First-principles data

DFT-r2SCAN predicts that rhombohedral Au2Ba3 in R-3, no. 148 has a volume of 38.1 Å³ per atom.
DFT-r2SCAN gives cubic GaLa4Pd12 in Im-3m, no. 229 a volume of 18.7 Å³ per atom.
r2SCAN+rVV10 gives CsTiSe3 in P-1 a volume of 30.8 Å³ per atom.
r2SCAN+rVV10 gives C6H4F8N2P4 in P-1 a volume of 13.1 Å³ per atom. In the lab, C6H4F8N2P4 (P-1) shows a volume of 14.15 Å³/atom (100 K, diffraction).
DFT-r2SCAN gives orthorhombic MnPt2 in Cmcm, no. 63 a volume of 15.0 Å³ per atom.
DFT-r2SCAN gives Mn2CoSn3 in Cmmm a volume of 19.3 Å³ per atom.
DFT-r2SCAN predicts that tetragonal Ga7La2Pt in P4mm, no. 99 has a volume of 20.2 Å³ per atom.
DFT-r2SCAN gives ScZrCoPt in F-43m a volume of 17.4 Å³ per atom.